{"compound": "Pb3S2Se4Sn3", "space_group": "C2", "method": "DFT (LDA)", "calculated band gap E_g [eV]": 0.00}
{"compound": "MnSeF", "space_group": "P3m1", "system": "+2.25% shear strain between [11-20] and [1-100]", "method": "rVV10", "net magnetic moment μ [Bohr magnetons per atom]": 1.33}
{"compound": "Ir6Zn3Al2Ga intermetallic", "space_group": "Immm", "method": "DFT-r2SCAN", "enthalpy of formation [eV per atom]": -0.58}
{"compound": "GaBNAs", "space_group": "P-6m2", "method": "HSE06+D3(BJ)", "calculated band gap E_g [eV]": 0.42}
{"compound": "MgZrAuZn", "space_group": "F-43m", "system": "on the lattice of MgZrAuAg", "method": "PBEsol+SOC", "density of states N(E) averaged over approximately E_F ± 0.2 eV [states/eV per atom]": 0.408, "average Fermi velocity [10⁵ m/s]": 5.595}
{"compound": "magnesium zinc telluride MgZnTe2", "space_group": "P-4m2", "system": "-1.2% axial strain in the [001] direction", "method": "PET-MAD-S 1.6 (machine-learned potential)", "E_strain [meV per atom]": 0.434, "uniaxial stress σ (positive in tension) [GPa]": -0.368}
{"compound": "Pd3In intermetallic", "space_group": "Pm-3m", "method": "PET-OMAD-S (machine-learned potential)", "remark": "without LO-TO splitting", "top zone-centre optical mode [cm⁻¹]": 201}
{"compound": "mercury zinc selenide HgZnSe2", "space_group": "P6_3mc", "method": "DFT-r2SCAN", "remark": "without LO-TO splitting", "top zone-centre optical mode [cm⁻¹]": 228}
{"compound": "MgScPt intermetallic", "space_group": "Cmcm", "system": "(001) biaxial strain, ε = -1.5%", "method": "MN12-SX", "calculated band gap E_g [eV]": 0.00}
{"compound": "L21 AlFe2Ta", "method": "DFT-r2SCAN", "calculated smallest direct gap [eV]": 0.750}
{"compound": "OPRhY", "space_group": "P4/nmm", "method": "SevenNet-l3i5 (machine-learned potential)", "mean atomic volume [Å^3/atom]": 16.4}
{"compound": "indium gallium aluminum nitride In2Ga5AlN8", "space_group": "P3m1", "method": "optB88-vdW", "remark": "doubtful: it includes the strain energy of another functional's geometry", "enthalpy of formation [eV per atom]": -0.53}
{"compound": "C15 TaV2", "space_group": "Fd-3m", "system": "-2% uniaxial strain along [110]", "method": "DFT-HSE06", "lowest ω_opt(Γ) (< 0 if imaginary) [cm⁻¹]": 91.35}
{"compound": "hafnium titanium sulfide HfTiS4", "space_group": "Pmn2_1", "method": "DFT-PBEsol", "mean atomic volume [Å^3/atom]": 21.2}
{"compound": "La3AuGa2 intermetallic", "space_group": "P4/mmm", "method": "DFT-HSE06", "bulk elastic modulus [GPa]": 57}
{"compound": "barium calcium silicide BaCaSi4", "space_group": "I-4m2", "method": "DFT-HSE06", "density of states N(E) averaged over approximately E_F ± 0.2 eV [states/eV per atom]": 0.275}
{"compound": "CsRbMg2Bi2 intermetallic", "space_group": "P4mm", "method": "MACE-MPA-0 (machine-learned potential)", "elastic modulus C44 [GPa]": 7.49, "Hill-averaged Poisson ratio": 0.244, "polycrystalline P-wave velocity [km/s]": 2.517, "shear sound speed (polycrystalline) [km/s]": 1.465, "θ_D^el [K]": 143.3}
{"compound": "zirconium silver tin carbide Zr4AgSnC2", "space_group": "P-6m2", "method": "r2SCAN+D3(BJ)+SOC", "density of states N(E) averaged over approximately E_F ± 0.2 eV [states/eV per atom]": 0.570}
{"compound": "WZ indium(III) phosphide", "system": "+1.5% axial strain in the [1-100] direction", "experiment": "unstrained InP (zinc blende, F-43m): highest zone-centre phonon = 302 cm⁻¹ (confocal micro-Raman)", "method": "DFT-PBEsol", "remark": "without LO-TO splitting", "top zone-centre optical mode [cm⁻¹]": 324}
{"compound": "tin gold indium antimonide SnAu2InSb2", "space_group": "P-4m2", "method": "DFT-r2SCAN", "calculated band gap E_g [eV]": 0.00}
{"compound": "mercury(II) oxide", "space_group": "P3_221", "experiment": "HgO (phase not stated): refractive index = 2.37 (at 589 nm, lower of two listed values)", "method": "DFT-PBEsol", "directionally averaged long-wavelength refractive index": 2.445}
{"compound": "In2SeTe", "space_group": "P-6m2", "method": "RPA@r2SCAN", "enthalpy of formation [eV per atom]": -0.49}
{"compound": "Zr2InSn intermetallic", "space_group": "P4/mmm", "method": "DFT-r2SCAN", "calculated density [g/cm³]": 7.817, "mean nearest-neighbour distance [Å]": 3.130, "lattice parameter a [Å]": 3.177, "length of lattice vector c [Å]": 8.757, "mean distance between the tin site and the 12 closest atoms [Å]": 3.141}
{"compound": "Ti2LiAl3 intermetallic", "space_group": "Cmmm", "system": "using the Ti2ZnAl3 cell parameters", "method": "DFT-PBEsol", "density of states N(E) averaged over approximately E_F ± 0.2 eV [states/eV per atom]": 0.544, "direction-averaged Drude plasma frequency [eV]": 3.329, "directionally averaged resistivity–mean free path product [10⁻¹⁶ Ω m²]": 16.62}
{"compound": "As2B3Sb", "space_group": "P-4m2", "method": "DFT-r2SCAN", "lowest ω_opt(Γ) (< 0 if imaginary) [cm⁻¹]": 95.85}
{"compound": "Al2As3B", "space_group": "P3m1", "method": "PBEsol on HSE06 bands+SOC", "μ_h in the basal plane at room temperature [cm²/Vs]": 601.3, "μ_h,c (300 K) [cm²/Vs]": 147.0, "300 K average hole mobility in the plane of the applied strain [cm²/Vs]": 601.3, "hole mobility perpendicular to the strained plane at room temperature [cm²/Vs]": 147.0}
{"compound": "Hf2Cr3Mn", "space_group": "R-3m", "system": "+3.6% uniaxial strain along [11-20], other dimensions held", "method": "DFT-r2SCAN", "mean nearest-neighbour distance [Å]": 2.627, "minimum first-shell coordination distance d_min of Mn [Å]": 2.481, "maximum distance from Mn to its first-shell neighbors [Å]": 2.503}
{"compound": "IrCuAl2", "space_group": "Fm-3m", "method": "RPA@r2SCAN", "enthalpy of formation [eV per atom]": -0.59}
{"compound": "Ce3CoSn intermetallic", "space_group": "Pm-3m", "method": "PET-OMat-S (machine-learned potential)", "lowest ω_opt(Γ) (< 0 if imaginary) [cm⁻¹]": 51.29}
{"compound": "magnesium mercury zinc sulfide MgHgZn2S4", "space_group": "I-42m", "method": "DFT-HSE06", "calculated band gap E_g [eV]": 2.68}
{"compound": "Al4AsGa3P6", "space_group": "R3m", "method": "DFT-PBEsol", "enthalpy of formation [eV per atom]": -0.49}
{"compound": "As2B3GaSb2", "space_group": "Cm", "system": "-2% axial strain in the [010] direction", "method": "PET-OMAD-S (machine-learned potential)", "remark": "without LO-TO splitting", "top zone-centre optical mode [cm⁻¹]": 629}